1. Pt₃S₂Te₂Se₂, 2D form, under an in-plane biaxial strain of +2%: optB86b-vdW E_vac − E_VBM 5.5 eV
2. Pd₂Mg₂TeSeO₁₂ (space group C2, monoclinic): DFT-r2SCAN theoretical E_g^dir 2.111 eV
3. Sn4SO7 (space group R3): MACE-MPA-0 (machine-learned potential) G_H 57.56 GPa, Hill Young's modulus E_H 152.8 GPa, elastic constant C11 220.0 GPa, elastic constant C12 105.4 GPa, elastic constant C13 117.4 GPa, elastic constant C33 204.4 GPa
4. Sc₄SeS₂ (space group R3̄m, rhombohedral): r²SCAN+rVV10 density of electronic states g(E) within roughly 0.2 eV on either side of the Fermi level 0.511 states/eV per atom, G_H 46.89 GPa, Hill Young's modulus E_H 119.7 GPa, elastic constant C11 164.1 GPa, elastic constant C12 36.89 GPa, elastic constant C13 61.78 GPa
5. intermetallic LaGaSn (space group P6/mmm, hexagonal): DFT (LDA) R at 589 nm 60.04 %, refractive index at a wavelength of 589 nm 3.038, extinction coefficient at 589 nm 3.756, refractive index at a wavelength of 193 nm 0.747, extinction coefficient at 193 nm 2.305
6. thallium nickel hydride (Tl₂NiH₄) (space group I4/mmm, tetragonal): SCAN (remark: doubtful: it includes the strain energy of another functional's geometry) formation energy from the elements 0.2 eV per atom
7. calcium manganese iron oxide (Ca₃Mn₂FeO₉) (space group P3m1, trigonal): DFT-PBEsol mass density 4.574 g/cc, mean distance to the closest neighbouring atom 2.013 Å, cell parameter a 5.282 Å, cell length c 6.461 Å, average Ca-site bond length (12 nearest neighbors) 2.640 Å
8. intermetallic W₂Ru₅ (space group R3̄m, rhombohedral): DFT-r2SCAN V/N 14 Å3/atom
9. intermetallic Nb₂MnAu₉ (space group P4/mmm, tetragonal): optB86b-vdW net magnetization 0.4 Bohr magnetons per atom
10. AuCsS₂O₈ (space group P1̄, triclinic): DFT (LDA) (remark: doubtful: it includes the strain energy of another functional's geometry) formation energy from the elements -1.6 eV per atom
11. calcium iridium oxide (Ca₃IrO₆) (space group Fm3̄m, cubic): TPSS density of electronic states g(E) within roughly 0.2 eV on either side of the Fermi level 0.362 states/eV per atom, degree of spin polarisation around E_F 13.68 %, largest local spin magnetic moment μ_spin 1.284 μ_B
12. cesium potassium iodide (CsK₂I₃) (space group P3̄m1, trigonal): GW (G₀W₀@r²SCAN) theoretical band gap 6.4 eV
13. Au2AlBSe4 (space group I-4): r²SCAN-L V/N 22 Å3/atom
14. intermetallic Fe₂Ni (space group Immm, orthorhombic): AM05 density of electronic states g(E) within roughly 0.2 eV on either side of the Fermi level 0.832 states/eV per atom, average Fermi velocity 3.068 10⁵ m/s, degree of spin polarisation around E_F -57.35 %, largest local spin magnetic moment μ_spin 2.528 μ_B
15. MoO2 (space group Pbcn): DFT-r2SCAN formation energy from the elements -2.1 eV per atom; vs measured: MoO2 (P21/c): formation enthalpy -2.035 eV/atom (298 K)
16. yttrium aluminum sulfide (Y₄AlS₃) (space group I4/mmm, tetragonal), fixed Y₄InS₃ cell: HSEsol density of electronic states g(E) within roughly 0.2 eV on either side of the Fermi level 0.221 states/eV per atom, G_H 51.16 GPa, Hill Young's modulus E_H 124.8 GPa, elastic constant C11 178.5 GPa, elastic constant C12 21.28 GPa, elastic constant C13 19.60 GPa
17. C₁₂H₁₁Cl₃CoN₆ (space group P1̄, triclinic): r²SCAN+D3(BJ) (remark: doubtful: two programs disagree under rVV10) cell parameter a 6.678 Å; vs measured: a = 6.717, b = 9.674, c = 12.513 Å (single crystal, 100 K, single-crystal X-ray diffraction, on the paper's own axes)
18. GaBPAs (space group R3m, rhombohedral): optB88-vdW lowest q = 0 optical phonon frequency ν_opt (minus sign if imaginary) 98.52 cm⁻¹
19. Ca₃Sr₃As₄Sb₂ (space group P6̄2m, hexagonal): DFT-r2SCAN mass density 4.145 g/cc, mean distance to the closest neighbouring atom 2.891 Å, cell parameter a 8.233 Å, cell length c 6.322 Å, mean distance between the Sb site and its first-shell neighbors 2.874 Å
20. hafnium niobium molybdenum nitride (HfNb₅MoN₇) (space group I4mm, tetragonal): DFT-PBEsol density of electronic states g(E) within roughly 0.4 eV on either side of the Fermi level 0.397 states/eV per atom
21. K₂SBr₃F₃ (space group Fmm2, orthorhombic): DFT-r2SCAN formation energy from the elements -1.6 eV per atom
22. Cd₄Rb₃CsO₂Se₄ (space group P1, triclinic): DFT-PBEsol average electron effective mass 0.20 m_e
23. ZrRuFeAl (space group F-43m): MACE-MPA-0 (machine-learned potential) formation energy from the elements -0.5 eV per atom
24. Zn₃BeTeS₃ (space group Amm2, orthorhombic): PBEsol0 strong optical absorption onset E_onset at 10 μm⁻¹ 4.720 eV, R at 589 nm 16.88 %, refractive index at a wavelength of 589 nm 2.395, extinction coefficient at 589 nm 0.000, refractive index at a wavelength of 193 nm 3.327, extinction coefficient at 193 nm 1.335